DFT results

We ran GFN1-xTB (tight binding) on R8 Ge (R-3) and found that its atomic volume is 22.4 Å³/atom. Experimentally, Ge (Fd-3m) has a volume of 22.64 Å³/atom (298 K, diffraction).
When CdPbSSe (Cm) is calculated with PBE, the atomic volume is 30.5 Å³/atom.
We ran PBEsol on WZr7N8 (P-3m1) and found that its atomic volume is 11.9 Å³/atom.
When Mn4VO8 (C2/m) is calculated with PBE+U, the atomic volume is 11.2 Å³/atom.
When HfZrNi2Si4 (Pm) is calculated with PBEsol, the atomic volume is 13.9 Å³/atom.
We ran PBEsol on Ta3Al3C5 (P6_3/mmc) (at 5 GPa) and found that its atomic volume is 10.8 Å³/atom.
When Mo4IrPt3 (Pmm2) is calculated with PET-MAD-S 1.6 (machine-learned potential), the atomic volume is 15.0 Å³/atom.
We ran PET-MAD-S 1.6 (machine-learned potential) on In (I4/mmm) (+2.4% biaxial strain in the (001) plane) and found that its atomic volume is 26.4 Å³/atom. As measured, unstrained In (I4/mmm) has a volume of 26.14 Å³/atom (diffraction).
We ran PBE on Au2CdInSn (P-6m2) and found that its atomic volume is 24.1 Å³/atom.
When Cu6STe5 (Pmm2) (+1% biaxial strain in the (001) plane) is calculated with PBE+D3(BJ), the atomic volume is 20.5 Å³/atom.
When θ-Ni2Si is calculated with PBEsol, the atomic volume is 10.6 Å³/atom. In experiments on Ni2Si (P63/mmc), the volume is 10.51 Å³/atom (diffraction).
When Cu3Zn (Pm-3m) is calculated with SevenNet-l3i5 (machine-learned potential), the atomic volume is 12.3 Å³/atom.
We ran r2SCAN on Cs2Pb2ClBr5 (Fmm2) (-2.4% biaxial strain in the (010) plane) and found that its atomic volume is 38.0 Å³/atom.
When Ca3PBi (P-6m2) is calculated with PBE, the atomic volume is 36.8 Å³/atom.
When TiSi2O6 (C2) is calculated with rigid-ion Morse (force field), the atomic volume is 14.4 Å³/atom.
When HfZrTiN3 (C2/m) (-0.5% biaxial strain in the (001) plane) is calculated with r2SCAN, the atomic volume is 11.0 Å³/atom.
We ran PBE on Sn2GeSi5 (Pm) and found that its atomic volume is 24.3 Å³/atom.
We ran r2SCAN on Ru5Pt (Pmmn) and found that its atomic volume is 13.8 Å³/atom.
When InGa2N3 (P6_3mc) is calculated with PBEsol+D3, the atomic volume is 12.7 Å³/atom.
When Mn2Fe2Co10NiPd (I4/mmm) (-1% biaxial strain in the (001) plane) is calculated with PBEsol, the atomic volume is 10.7 Å³/atom.
When K (R-3m) is calculated with PET-OMat-S (machine-learned potential), the atomic volume is 73.5 Å³/atom. In the lab, K (Im-3m) shows a volume of 71.77 Å³/atom (66 K, diffraction).
We ran PBEsol on LaYScBiO6 (Pm) and found that its atomic volume is 15.1 Å³/atom.
When face-centered cubic Rh (at 12 GPa) is calculated with PBEsol, the atomic volume is 13.0 Å³/atom. As measured, Rh (Fm-3m) at ambient pressure has a volume of 13.75 Å³/atom (diffraction).
When B1 ScN is calculated with LDA, the atomic volume is 10.9 Å³/atom. Measurements on it find a volume of 11.46 Å³/atom (diffraction).
When RbI (P63/mmc) (at 1 GPa, started as P63/mmc) is calculated with MACE-MPA-0+D3(BJ) (machine-learned potential), the atomic volume is 45.3 Å³/atom. Experimentally, RbI (Fm-3m) at ambient pressure has a volume of 49.21 Å³/atom (diffraction).
When ScGaO3 (R3c) (-1% uniaxial strain along [0001]) is calculated with PBEsol, the atomic volume is 10.6 Å³/atom.
When CoVSe4 (Cmmm) (at 10 GPa) is calculated with BLYP, the atomic volume is 19.3 Å³/atom.
When La2SnN2S2 (P-6m2) is calculated with PET-MAD-S 1.6 (machine-learned potential), the atomic volume is 20.5 Å³/atom.
When EuGa4 (I4/mmm) (+4.5% biaxial strain in the (001) plane) is calculated with PET-OMat-S (machine-learned potential), the atomic volume is 21.9 Å³/atom. In the lab, unstrained EuGa4 (I4/mmm) shows a volume of 20.94 Å³/atom (diffraction).
We ran PET-MAD-S 1.6+D3(BJ) (machine-learned potential) on wurtzite MgTe and found that its atomic volume is 33.2 Å³/atom. In experiments on MgTe (P63mc), the volume is 32.42 Å³/atom (diffraction).
We ran MEAM (force field) on MnFe2 (C2/m) (-1.6% biaxial strain in the (010) plane) and found that its atomic volume is 11.9 Å³/atom.
We ran PW91 on YAlN2 (P4/mmm) and found that its atomic volume is 12.3 Å³/atom.